| Compound | Space group | System | expt. | Functional | Result |
|---|---|---|---|---|---|
| Mo2Ni3Si Laves phase | - | - | - | r2SCAN meta-GGA | shear modulus G 144.6 GPa; E 367 GPa |
| NaFeF4 | C2/c | - | - | r2SCAN+U | maximum atomic magnetic moment μ_max 3.99 μB; μ_0M_s 0.00 T; ferromagnetic stabilization energy relative to the lowest competing magnetic order -6.4 meV per magnetic atom |
| CaSc2O4 | Fd-3m | non-spin-polarized | CaSc2O4 (Pnma): volume 12.20 Å³/atom (diffraction) | r2SCAN meta-GGA | cell volume per atom 13.3 Å³/atom |
| ScBeSiP | P4/nmm | - | - | r2SCAN meta-GGA | shear modulus G 81 GPa; E 190 GPa |
| Li3SbS4 | P-43m | - | - | HSE06 hybrid DFT | cell volume per atom 21.6 Å³/atom |
| RbNaFeO3 | Cmcm | - | - | r2SCAN+U | theoretical direct band gap 0.46 eV |
| MnNiGe | P4/nmm | - | - | DFT (PBE) | calculated density 7.82 g/cm3; decomposition energy (negative if stable) 28 meV per atom; atomisation energy per atom 4.34 eV per atom; DOS at the Fermi level 0.29 per eV per atom |
| Mn3CrO6 | Ia-3 | - | - | r2SCAN meta-GGA | cell volume per atom 10.3 Å³/atom |
| BaMg2As2 | I4/mmm | - | - | r2SCAN+rVV10 | ΔE_f -1.12 eV per atom |
| CrO2Cl2 | P2_1 | - | - | HSE06 hybrid DFT | theoretical direct band gap 3.50 eV |
| GdCr2Ge2 | I4/mmm | - | - | r2SCAN meta-GGA | cell volume per atom 18.3 Å³/atom |
| LiNi2H3 | P-3m1 | - | - | r2SCAN meta-GGA | calculated density 5.39 g/cm3; decomposition energy (negative if stable) 84 meV per atom; atomisation energy per atom 3.14 eV per atom; DOS at the Fermi level 0.26 per eV per atom |
| CuGa | R-3m | - | - | r2SCAN+rVV10 | ΔE_f 0.00 eV per atom |
| (S6)(NH3) | P1 | - | - | HSE06 hybrid DFT | theoretical direct band gap 3.16 eV |
| FeSb2 | Pnnm | - | formation enthalpy -15.1 kJ/mol (298 K) | r2SCAN meta-GGA | ΔE_f 0.07 eV per atom |
| Li2MnN2 | Ibam | - | - | r2SCAN linear response | linear-response magnon bandwidth W 526 meV; Curie-Weiss temperature from linear response -2090 K; magnon velocity v_m calculated by the linear-response method 200.1 km s⁻¹ |